First-principles data

crystal	symmetry	case	method	remark	result	expt.
IrNiSi	F-43m	-	GGA-PBEsol	-	mean atomic volume 13.8 Å3/atom	-
tetragonal MnFe2Ni9	P4/mmm	(001) plane strained biaxially by +0.8%	GGA-PBEsol	-	out-of-plane strain ε⊥ for the (001) orientation -0.925 %	-
AlB2N3	Cm	-	DFT-LDA	-	directional harmonic mean hole mass ⟨1/mh*⟩⁻¹ 1.035 m_e	-
tetragonal GdCuInO4	I4mm	-	GGA-PBEsol	doubtful	density of states within about 0.2 eV of the Fermi energy 0.105 states/eV per atom; DOS spin polarization near EF 4.15 %	-
rhombohedral GaAl6P7	R3m	-	GFN1-xTB (tight binding)	-	bulk modulus K 68 GPa	-
cubic TiGe	F-43m	-	MACE-MPA-0 (machine-learned potential)	doubtful: the cell is unstable against strain in DFT	C11 46.45 GPa; C12 52.91 GPa; C44 -12.19 GPa	-
orthorhombic CsGaOS	Pmm2	-	GGA-PBE	-	mean atomic volume 24.3 Å3/atom	-
hexagonal ZrN (zirconium(III) nitride)	P63/mmc	uniaxial strain ∥ [0001]: +1%, transverse dimensions constant	r2SCAN meta-GGA	without LO-TO splitting	highest phonon wavenumber at q = 0 (without LO–TO splitting) 602 1/cm	-
monoclinic MgZn3O4	Cc	-	GGA-PBEsol	-	total energy with respect to the Cm configuration with 42% unlike-atom pairs -0.175 meV atom⁻¹	-
Cu2InGaO4	P-3m1	-	GGA-PBE	without LO-TO splitting	highest phonon wavenumber at q = 0 (without LO–TO splitting) 692 1/cm	-
orthorhombic Sn2NF4Br	Pmmm	-	DFT-LDA	-	computed band gap 0.00 eV	-
trigonal Mg6S3Te2Se	P31m	(0001) plane strained biaxially by -0.5%	PET-OMAD-S (machine-learned potential)	-	mean atomic volume 26.2 Å3/atom	-
monoclinic TaW	P2/m	uniaxial strain ∥ [100]: +1%, transverse dimensions constant	GGA-PBEsol	-	density of states within about 0.2 eV of the Fermi energy 0.745 states/eV per atom; E_strain 1.772 meV atom⁻¹; uniaxial stress (tension positive) 3.425 GPa	-
orthorhombic AuPSn2O6	Pmm2	-	PET-MAD-S 1.6 (machine-learned potential)	-	mean atomic volume 13.5 Å3/atom	-
HfNbN2	P3m1	-	MACE-MPA-0 (machine-learned potential)	doubtful: it relaxed to a cell whose proportions differ from the given one's by over 8%	C44 42.88 GPa; Voigt-Reuss-Hill Poisson ratio ν_VRH 0.410; longitudinal sound velocity vl (polycrystalline) 5.302 km s⁻¹; transverse wave speed cT in a polycrystalline solid 2.066 km s⁻¹; Debye temperature from elastic constants 291.2 K	-
antifluorite dimagnesium germanide	Fm-3m	-	GGA-PBEsol	-	formation energy -0.29 eV per atom	formation enthalpy -114 kJ/mol, or -0.394 eV/atom
trigonal Zn4S3Se	P3m1	(11-20) biaxial strain, ε∥ = +1.5%, ε⊥ = 0	Stillinger-Weber (force field)	-	E_strain 5.054 meV atom⁻¹; average in-plane stress (tensile positive) 2.506 GPa	-
CuAu-ordered GaAlN2	P-4m2	-	HSE06@PBE	-	computed Eg^dir 3.949 eV	-
monoclinic Fe3Co3AsP2	Pm	-	MACE-MPA-0 (machine-learned potential)	-	mean atomic volume 11.3 Å3/atom	-
trigonal AuInO2	P3m1	-	r²SCAN+rVV10	-	density of states within about 0.2 eV of the Fermi energy 0.452 states/eV per atom; mean carrier speed at the Fermi energy 1.134 10⁵ m/s	-
HfNbCN	P4/mmm	+0.5% biaxial strain in the (001) plane	DFT-LDA	-	density of states within about 0.2 eV of the Fermi energy 0.350 states/eV per atom; mean carrier speed at the Fermi energy 8.023 10⁵ m/s	-
orthorhombic VNbO4	Pmma	AFM stacking of FM (010) layers	PBE+U	-	net magnetic moment μ 0.00 Bohr magnetons per atom	-
orthorhombic GeSiO4	Cmmm	constrained to the TiSiO4 lattice	GW (G0W0@PBE)	-	computed band gap 4.79 eV	-
4H-Ge	P63/mmc	+3% biaxial strain in the (10-10) plane	GGA-PBEsol	doubtful: the k-mesh, or the interpolation on it, may be too coarse	lowest ω_opt(Γ) (< 0 if imaginary) 47.54 1/cm	-
triclinic BiSbAs2O10	P-1	-	PBE+D3(BJ)	-	computed band gap 1.15 eV	-
rhombohedral InAl3O6	R-3	-	GGA-PBEsol	-	computed band gap 3.64 eV	-
Sb4TeSe	P-3m1	on the lattice of Bi4TeSe	GGA-PBEsol	doubtful	density of states within about 0.4 eV of the Fermi energy 0.473 states/eV per atom	-
trigonal VSe2 (vanadium(IV) selenide)	P-3m1	-	PBE+D3(BJ)	not the ground state	bulk modulus K 41 GPa	bulk modulus 46.5 GPa (1T trigonal, 300 K, high-pressure powder x-ray diffraction)
cubic InS (indium(II) sulfide)	Fm-3m	-	PET-OMat-S (machine-learned potential)	-	mean atomic volume 23.0 Å3/atom	InS (Pnnm): volume 23.29 Å³/atom (diffraction)
tetragonal Sc2Ga2SbN5	I-4m2	constrained to the Sc2Ga2AlN5 lattice	DFT-LDA	-	DOS(EF) 0.426 states/eV per atom	-
Si3P4	I-43d	-	DFT-LDA	doubtful	density of states within about 0.4 eV of the Fermi energy 0.310 states/eV per atom	-
trigonal GeSiCSn	P3m1	(0001) plane strained biaxially by -1%	MACE-MPA-0 (machine-learned potential)	-	E_strain 2.231 meV atom⁻¹; average in-plane stress (tensile positive) -1.915 GPa	-